RhPdZnAl in P4mm | PET-MAD-S 1.6 (machine-learned potential) | B0 154 GPa
YAgOSe in P4/nmm | MACE-MPA-0 (machine-learned potential) | B0 63 GPa
Y₂CuZnBi₂O₂ in P-4m2 | HSE | B0 69 GPa
Ca4BiTe2Br in I4/mmm | MACE-MPA-0 (machine-learned potential) | B0 29 GPa
Co₂NiIn₂ in R3m | PET-OMat-S (machine-learned potential) | B0 115 GPa
RhAsS in P2₁3 | GGA-PBEsol | B0 166 GPa
NaFePb2O6 in R3 | MACE-MPA-0 (machine-learned potential) | B0 93 GPa
LiLa₂CuO₂S₂ in P-4m2 | SevenNet-0 (machine-learned potential) | B0 75 GPa
Hf₃Ru₆In₂Ga in Immm | MACE-MPA-0 (machine-learned potential) | B0 191 GPa
MgScNO in Pmma | HSE | B0 149 GPa
ordered LaW₂Si₁.₅Ge₀.₅C in I4mm | PET-OMAD-S (machine-learned potential) | B0 165 GPa
CsH₂P in Cm | DFT-LDA | B0 18 GPa
MoP₂ in C2/m | r²SCAN | B0 186 GPa; vs experiment: MoP2 (Cmc21): bulk modulus = 238 GPa (equation-of-state fit to compression data)
SrPbTi2SnO8 in Cm | GGA-PBEsol | B0 112 GPa
At₂Cl in C2 | rVV10 | B0 15 GPa
Ir₂NiAg₂ in R-3m | PET-OMat-S (machine-learned potential) | B0 181 GPa
NaIBr6 in R-3 | GGA-PBEsol | B0 13 GPa
InSbTe₃ in P2₁/m | GGA-PBEsol | B0 25 GPa
MgGa2Zn2 in I4/mmm | GGA-PBEsol | B0 67 GPa
MgHg4Se5 in I-4 | MACE-MPA-0 (machine-learned potential) | B0 39 GPa
FeGaSn in F-43m | GGA-PBEsol (remark: not the ground state; doubtful) | B0 120 GPa
Pt₃ZnGa₂ in P4/mmm | GGA-PBEsol | B0 195 GPa
ordered Mo₀.₅W₂.₅Pt in C2/m | GGA-PBEsol | B0 306 GPa
Mg₂ZnSTe₂ in Imm2 | GGA-PBEsol | B0 46 GPa
HfMoGaC in P-3m1 | GGA-PBEsol | B0 177 GPa
NaAg₃TiSe₄ in P-43m | PET-OMAD-S (machine-learned potential) | B0 35 GPa
HfGeO₄ in I4₁/amd | SevenNet-l3i5 (machine-learned potential) | B0 203 GPa; vs experiment: HfGeO4 (I41/a): bulk modulus = 242 GPa
TaAg2Cu3 in P4mm | HSE | B0 127 GPa
Rb₂GeClBr₃ in Immm | MACE-MPA-0 (machine-learned potential) | B0 16 GPa
cubic Ti₂C | GGA-PBEsol | B0 149 GPa
Ga4Se3S2 in C2/m | GGA-PBEsol | B0 56 GPa
LiAgO in Cmmm | HSE | B0 81 GPa